Relaxed structures from a DFT study of B on O's site in ZnO (P63mc)

They can include metastable forms and reference structures, such as a clean host or a free molecule. Learned potentials proposed many of the starting structures, and made any amorphous part.

A periodic cell (BO35Zn36, charge +3), relaxed in DD-RSH-CAM:
72
Lattice="9.7064 0 0 4.8532 8.406 0 0 0 10.4233" pbc="T T T"
Zn 9.708 1.968 0.079
Zn 4.853 4.671 0.098
B 4.831 7.296 1.292
O 6.021 7.488 1.947
O 9.724 7.495 1.947
O 13.339 7.492 1.934
O 3.172 1.825 1.96
O 6.538 1.829 1.957
O 8.095 4.692 1.962
O 11.331 4.693 1.96
O 4.86 4.638 2.076
Zn 9.715 3.704 2.55
Zn 4.856 0.97 2.584
Zn 1.442 1.111 2.563
Zn 8.262 1.11 2.561
Zn 3.191 3.683 2.603
Zn 6.527 3.681 2.603
Zn 8.19 6.502 2.603
Zn 11.293 6.52 2.581
Zn 4.893 6.145 3.21
O 1.601 0.992 4.523
O 4.856 0.997 4.545
O 8.109 0.993 4.523
O 9.71 3.815 4.513
O 8.057 6.608 4.531
O 11.366 6.61 4.523
O 3.239 3.787 4.567
O 6.473 3.791 4.568
O 4.86 6.564 5.015
Zn 9.715 7.542 5.141
Zn 3.234 1.909 5.175
Zn 6.479 1.91 5.175
Zn 9.71 1.965 5.166
Zn 8.094 4.715 5.186
Zn 11.327 4.72 5.179
Zn 6.569 7.618 5.272
Zn 12.856 7.615 5.263
Zn 4.854 4.484 5.368
O 9.707 1.96 7.121
O 9.707 7.547 7.112
O 3.247 1.952 7.152
O 6.457 1.954 7.152
O 8.086 4.714 7.158
O 11.328 4.712 7.152
O 4.854 4.697 7.3
Zn 4.852 6.596 7.276
O 6.505 7.571 7.31
O 12.908 7.574 7.304
Zn 8.16 6.555 7.743
Zn 11.254 6.554 7.736
Zn 4.851 1.004 7.773
Zn 1.613 1.108 7.76
Zn 8.092 1.11 7.756
Zn 9.707 3.801 7.798
Zn 3.205 3.785 7.857
Zn 6.5 3.785 7.859
O 8.132 6.562 9.748
O 11.274 6.56 9.74
O 4.855 0.994 9.768
O 1.597 1.081 9.76
O 8.108 1.086 9.757
O 3.26 3.83 9.835
O 6.45 3.836 9.838
O 9.709 3.779 9.786
Zn 6.615 7.622 9.942
Zn 12.781 7.63 9.938
Zn 3.254 1.942 10.406
Zn 6.453 1.946 10.404
Zn 8.106 4.708 10.407
Zn 11.314 4.708 10.406
O 4.842 6.824 10.415
Zn 9.706 7.549 10.39

A periodic cell (BO35Zn36, charge -1), relaxed in DD-RSH-CAM with forces of up to 0.13 eV/Å left:
72
Lattice="9.7064 0 0 4.8532 8.406 0 0 0 10.4233" pbc="T T T"
Zn 6.542 1.858 0.003
Zn 4.869 4.681 0.018
Zn 11.306 4.657 0.004
Zn 9.723 7.48 0.001
Zn 12.969 7.539 0.012
B 9.706 1.869 1.886
O 3.274 1.859 1.98
O 6.449 1.86 1.985
O 4.844 4.671 1.992
O 8.07 4.713 1.97
O 11.311 4.697 1.992
O 6.502 7.428 1.969
O 9.71 7.474 1.983
O 12.919 7.48 1.998
Zn 1.693 0.868 2.633
Zn 4.866 0.926 2.605
Zn 3.211 3.729 2.586
Zn 6.483 3.732 2.584
Zn 8.103 6.541 2.607
Zn 11.323 6.549 2.606
Zn 4.849 6.558 2.582
Zn 8.052 0.942 2.737
Zn 9.663 3.802 2.688
O 1.671 0.907 4.626
O 4.855 0.928 4.586
O 3.246 3.745 4.573
O 6.465 3.74 4.576
O 4.852 6.532 4.573
O 8.102 6.548 4.587
O 11.321 6.545 4.587
O 8.025 0.899 4.717
O 9.71 3.814 4.675
Zn 9.707 1.876 5.069
Zn 3.26 1.885 5.204
Zn 6.437 1.891 5.239
Zn 4.857 4.674 5.209
Zn 8.059 4.691 5.223
Zn 11.357 4.691 5.223
Zn 6.471 7.446 5.205
Zn 12.944 7.435 5.237
Zn 9.714 7.476 5.23
O 9.725 1.874 7.092
O 3.28 1.894 7.169
O 6.452 1.893 7.202
O 4.861 4.674 7.193
O 8.066 4.688 7.187
O 11.368 4.693 7.189
O 6.476 7.438 7.169
O 12.954 7.441 7.202
O 9.719 7.477 7.21
Zn 1.639 0.933 7.686
Zn 8.104 0.941 7.715
Zn 9.717 3.744 7.704
Zn 3.249 3.74 7.841
Zn 6.474 3.745 7.846
Zn 4.864 6.535 7.843
Zn 8.096 6.543 7.839
Zn 4.861 0.941 7.85
Zn 11.336 6.541 7.859
O 1.722 0.895 9.622
O 8.088 0.931 9.666
O 9.727 3.797 9.65
O 4.883 0.946 9.819
O 3.249 3.744 9.819
O 6.485 3.742 9.819
O 4.865 6.549 9.817
O 8.107 6.541 9.807
O 11.351 6.549 9.829
Zn 9.795 1.874 10.275
Zn 3.228 1.858 10.415
Zn 8.138 4.653 10.414
Zn 6.487 7.513 10.411

A periodic cell (BO35Zn36, charge +4, net moment 1 μB), relaxed in HSE06:
72
Lattice="9.7064 0 0 4.8532 8.406 0 0 0 10.4233" pbc="T T T"
O 4.853 6.811 0.009
Zn 4.856 4.652 0.108
B 4.84 7.29 1.316
O 3.175 1.812 1.964
O 6.53 1.814 1.959
O 8.072 4.68 1.97
O 11.345 4.676 1.965
O 6.04 7.482 1.985
O 9.714 7.474 1.961
O 13.335 7.494 1.96
O 4.859 4.632 2.087
Zn 4.853 0.949 2.591
Zn 3.2 3.665 2.622
Zn 6.514 3.66 2.622
Zn 9.71 3.879 2.624
Zn 8.143 6.51 2.59
Zn 11.3 6.512 2.58
Zn 1.616 0.94 2.655
Zn 8.091 0.947 2.651
Zn 4.895 6.098 3.256
O 4.856 0.979 4.543
O 9.707 3.791 4.543
O 8.046 6.592 4.527
O 11.37 6.59 4.522
O 1.604 0.963 4.579
O 8.104 0.964 4.576
O 3.241 3.768 4.579
O 6.466 3.772 4.58
O 4.859 6.554 5.046
Zn 9.713 7.518 5.133
Zn 3.252 1.898 5.205
Zn 6.459 1.898 5.207
Zn 9.707 1.944 5.196
Zn 8.076 4.705 5.201
Zn 11.34 4.707 5.199
Zn 6.572 7.577 5.328
Zn 12.849 7.573 5.316
Zn 4.851 4.456 5.402
O 9.706 7.532 7.1
O 3.257 1.936 7.168
O 6.448 1.936 7.17
O 9.703 1.94 7.157
O 8.08 4.69 7.163
O 11.332 4.689 7.162
O 4.853 4.671 7.331
Zn 4.848 6.561 7.337
O 6.5 7.541 7.377
O 12.907 7.542 7.359
Zn 8.189 6.525 7.748
Zn 11.231 6.527 7.746
Zn 4.851 0.974 7.791
Zn 1.629 1.097 7.751
Zn 8.074 1.087 7.753
Zn 9.706 3.801 7.792
Zn 3.203 3.766 7.879
Zn 6.502 3.765 7.88
O 11.268 6.535 9.75
O 1.613 1.05 9.776
O 4.853 0.97 9.778
O 8.092 1.053 9.777
O 9.707 3.785 9.797
O 8.144 6.535 9.752
Zn 6.604 7.574 9.83
O 3.263 3.811 9.851
O 6.449 3.814 9.852
Zn 12.792 7.584 9.884
Zn 9.707 1.946 10.283
Zn 3.267 1.924 10.408
Zn 6.438 1.928 10.405
Zn 8.091 4.696 10.415
Zn 11.326 4.694 10.411
Zn 9.705 7.53 10.404

A periodic cell (BO35Zn36, charge +5), relaxed in r2SCAN with forces of up to 0.11 eV/Å left:
72
Lattice="9.7064 0 0 4.8532 8.406 0 0 0 10.4233" pbc="T T T"
O 4.856 6.847 0.004
Zn 4.857 4.683 0.071
B 4.85 7.327 1.309
O 3.179 1.835 1.928
O 6.527 1.838 1.929
O 8.054 4.699 1.946
O 11.358 4.694 1.943
O 9.706 7.494 1.948
O 4.856 4.659 2.048
O 6.052 7.514 1.986
O 13.339 7.515 1.961
Zn 11.306 6.536 2.55
Zn 4.852 0.974 2.558
Zn 3.209 3.683 2.599
Zn 6.498 3.682 2.604
Zn 8.108 6.54 2.552
Zn 9.705 4.123 2.693
Zn 1.866 0.777 2.756
Zn 7.836 0.774 2.756
Zn 4.868 6.084 3.265
O 4.858 1.002 4.507
O 3.252 3.798 4.548
O 8.043 6.62 4.492
O 11.375 6.622 4.488
O 1.61 0.983 4.616
O 8.106 0.982 4.611
O 6.469 3.793 4.554
O 9.714 3.817 4.56
O 4.86 6.576 5.045
Zn 9.71 7.542 5.112
Zn 3.28 1.943 5.204
Zn 6.44 1.937 5.209
Zn 9.711 1.972 5.209
Zn 8.06 4.74 5.193
Zn 11.372 4.744 5.191
Zn 12.848 7.569 5.342
Zn 4.861 4.477 5.401
Zn 6.578 7.572 5.35
O 8.062 4.715 7.14
O 11.349 4.722 7.138
O 9.704 7.555 7.072
O 3.278 1.971 7.151
O 6.429 1.968 7.156
O 9.705 1.964 7.189
O 4.853 4.69 7.328
Zn 4.851 6.576 7.362
O 6.507 7.553 7.376
O 12.905 7.555 7.368
Zn 1.665 1.1 7.69
Zn 8.042 1.095 7.7
Zn 9.707 3.866 7.736
Zn 8.199 6.54 7.745
Zn 11.216 6.55 7.749
Zn 4.851 0.984 7.779
Zn 3.203 3.79 7.875
Zn 6.498 3.787 7.878
O 1.641 1.063 9.743
O 8.151 6.556 9.745
O 11.262 6.558 9.747
O 4.86 0.989 9.759
O 8.082 1.071 9.752
O 3.26 3.837 9.839
O 6.453 3.839 9.841
O 9.709 3.853 9.754
Zn 6.6 7.582 9.796
Zn 12.799 7.596 9.847
Zn 9.718 1.987 9.944
Zn 3.276 1.951 10.373
Zn 6.442 1.955 10.375
Zn 8.091 4.723 10.395
Zn 11.33 4.721 10.393
Zn 9.705 7.556 10.393

A periodic cell (BO35Zn36, charge +4, atomic moments summing to 0.6 μB), relaxed in r2SCAN with forces of up to 0.28 eV/Å left:
72
Lattice="9.7064 0 0 4.8532 8.406 0 0 0 10.4233" pbc="T T T"
O 2.995 3.593 0.017
Zn 4.868 4.679 0.114
B 2.573 3.36 1.321
O 6.454 1.881 1.962
O 3.008 2.229 2
O 11.501 4.312 1.966
O 8.175 4.643 1.958
O 12.947 7.444 1.96
O 9.697 7.462 1.956
O 6.488 7.564 1.962
O 4.89 4.687 2.083
Zn 4.891 0.906 2.579
Zn 7.983 0.867 2.606
Zn 6.561 3.737 2.617
Zn 8.066 6.527 2.589
Zn 4.898 6.605 2.619
Zn 11.325 6.559 2.567
Zn 1.584 0.949 2.663
Zn 9.701 3.701 2.655
Zn 3.636 3.914 3.265
O 4.789 0.949 4.523
O 8.037 0.904 4.536
O 8.057 6.519 4.541
O 11.307 6.472 4.515
O 1.581 0.936 4.594
O 6.449 3.727 4.574
O 9.689 3.703 4.585
O 4.834 6.528 4.575
O 3.227 3.723 5.072
Zn 9.68 7.45 5.122
Zn 9.631 1.826 5.197
Zn 6.437 1.871 5.193
Zn 8.062 4.675 5.208
Zn 6.462 7.445 5.207
Zn 12.922 7.441 5.192
Zn 3.202 1.72 5.338
Zn 11.188 4.708 5.323
Zn 5.05 4.788 5.401
O 9.648 7.436 7.09
O 9.636 1.829 7.161
O 6.45 1.876 7.153
O 8.013 4.659 7.171
O 6.422 7.409 7.169
O 12.935 7.445 7.153
Zn 3.206 3.723 7.35
O 4.852 4.67 7.336
O 3.193 1.794 7.39
O 11.235 4.668 7.366
Zn 4.929 0.847 7.744
Zn 11.284 6.631 7.744
Zn 1.477 0.835 7.75
Zn 8.02 0.891 7.775
Zn 9.559 3.667 7.754
Zn 8.052 6.517 7.796
Zn 6.46 3.695 7.889
Zn 4.811 6.548 7.891
O 4.897 0.886 9.749
O 11.302 6.609 9.749
O 1.512 0.877 9.777
O 8.037 0.907 9.776
Zn 3.22 1.705 9.82
O 9.605 3.677 9.78
O 8.057 6.522 9.775
O 6.393 3.721 9.855
Zn 11.166 4.752 9.875
O 4.802 6.479 9.857
Zn 9.63 1.825 10.279
Zn 6.457 1.858 10.415
Zn 8.024 4.675 10.411
Zn 6.442 7.418 10.414
Zn 9.652 7.446 10.407
Zn 12.927 7.469 10.414

A periodic cell (BO35Zn36, charge +3), relaxed in r2SCAN with forces of up to 0.15 eV/Å left:
72
Lattice="9.7064 0 0 4.8532 8.406 0 0 0 10.4233" pbc="T T T"
Zn 4.856 4.67 0.08
Zn 9.707 1.964 0.233
B 4.828 7.295 1.293
O 6.032 7.507 1.949
O 9.726 7.498 1.942
O 13.319 7.507 1.937
O 3.158 1.819 1.955
O 6.552 1.821 1.951
O 8.104 4.673 1.96
O 11.324 4.675 1.959
O 4.863 4.632 2.064
Zn 1.385 1.154 2.531
Zn 8.316 1.151 2.533
Zn 9.715 3.62 2.515
Zn 4.855 0.975 2.571
Zn 3.189 3.676 2.61
Zn 6.532 3.67 2.613
Zn 8.186 6.497 2.593
Zn 11.311 6.522 2.563
Zn 4.903 6.125 3.224
O 1.591 1.008 4.49
O 4.855 1.009 4.534
O 8.119 1.003 4.494
O 9.71 3.808 4.48
O 8.053 6.609 4.525
O 11.365 6.609 4.511
O 3.236 3.792 4.572
O 6.479 3.792 4.576
O 4.86 6.58 5.021
Zn 9.714 7.546 5.12
Zn 3.224 1.905 5.174
Zn 6.49 1.902 5.177
Zn 9.709 1.971 5.177
Zn 8.11 4.719 5.183
Zn 11.314 4.725 5.175
Zn 6.57 7.638 5.258
Zn 12.851 7.627 5.251
Zn 4.857 4.488 5.373
O 9.705 1.954 7.125
O 11.312 4.703 7.149
O 9.706 7.551 7.094
O 3.241 1.948 7.151
O 6.462 1.95 7.154
O 8.101 4.707 7.156
O 4.853 4.708 7.314
Zn 4.85 6.613 7.322
O 6.509 7.582 7.3
O 12.897 7.582 7.3
Zn 11.246 6.55 7.732
Zn 8.162 6.556 7.736
Zn 4.85 0.999 7.764
Zn 1.606 1.11 7.786
Zn 8.097 1.109 7.782
Zn 3.197 3.787 7.846
Zn 6.507 3.788 7.849
Zn 9.706 3.78 7.836
O 11.266 6.544 9.74
O 8.14 6.55 9.745
O 4.854 0.998 9.758
O 1.568 1.093 9.796
O 8.137 1.098 9.793
O 9.71 3.742 9.818
O 3.259 3.832 9.82
O 6.455 3.836 9.823
Zn 12.761 7.636 9.939
Zn 6.633 7.627 9.951
Zn 3.253 1.947 10.403
Zn 6.455 1.949 10.4
Zn 8.111 4.699 10.41
Zn 11.312 4.696 10.41
O 4.839 6.819 10.401
Zn 9.706 7.555 10.397

A periodic cell (BO35Zn36, charge +5), relaxed in DD-RSH-CAM with forces of up to 0.14 eV/Å left:
72
Lattice="9.7064 0 0 4.8532 8.406 0 0 0 10.4233" pbc="T T T"
O 2.96 3.569 0.03
Zn 4.852 4.669 0.09
B 2.543 3.334 1.314
O 6.428 1.866 1.945
O 8.143 4.636 1.941
O 12.924 7.433 1.947
O 6.47 7.535 1.943
O 9.685 7.456 1.947
O 2.977 2.221 2.001
O 11.488 4.278 1.967
O 4.863 4.674 2.065
Zn 4.872 0.902 2.557
Zn 6.526 3.727 2.594
Zn 8.053 6.516 2.56
Zn 4.875 6.586 2.597
Zn 11.311 6.563 2.552
Zn 7.733 0.727 2.712
Zn 1.887 0.785 2.774
Zn 9.713 4.044 2.767
Zn 3.616 3.942 3.252
O 4.758 0.938 4.495
O 6.423 3.717 4.546
O 8.036 6.504 4.512
O 11.28 6.451 4.49
O 1.581 0.925 4.626
O 8.029 0.897 4.568
O 9.68 3.704 4.614
O 4.814 6.502 4.55
O 3.223 3.727 5.042
Zn 9.65 7.438 5.118
Zn 9.627 1.821 5.226
Zn 6.396 1.872 5.192
Zn 8.014 4.666 5.208
Zn 6.434 7.404 5.209
Zn 12.908 7.401 5.194
Zn 11.203 4.703 5.341
Zn 3.209 1.745 5.352
Zn 5.027 4.767 5.388
O 6.404 1.857 7.139
O 9.639 7.428 7.084
O 12.901 7.411 7.142
O 9.617 1.812 7.202
O 7.982 4.651 7.155
O 6.405 7.383 7.156
Zn 3.208 3.719 7.316
O 4.839 4.659 7.306
O 3.183 1.799 7.38
O 11.239 4.651 7.364
Zn 1.503 0.807 7.689
Zn 7.962 0.857 7.715
Zn 9.544 3.695 7.691
Zn 4.893 0.833 7.756
Zn 8.039 6.505 7.787
Zn 11.258 6.609 7.759
Zn 6.433 3.683 7.87
Zn 4.792 6.527 7.872
O 1.517 0.854 9.721
O 7.994 0.878 9.732
O 9.589 3.689 9.723
O 4.859 0.877 9.753
Zn 3.196 1.698 9.816
O 6.376 3.709 9.842
Zn 11.156 4.723 9.841
O 4.784 6.47 9.845
O 8.04 6.509 9.773
O 11.277 6.572 9.756
Zn 9.608 1.811 9.857
Zn 6.434 1.844 10.379
Zn 8.008 4.654 10.374
Zn 6.419 7.411 10.375
Zn 9.637 7.434 10.383
Zn 12.904 7.45 10.382
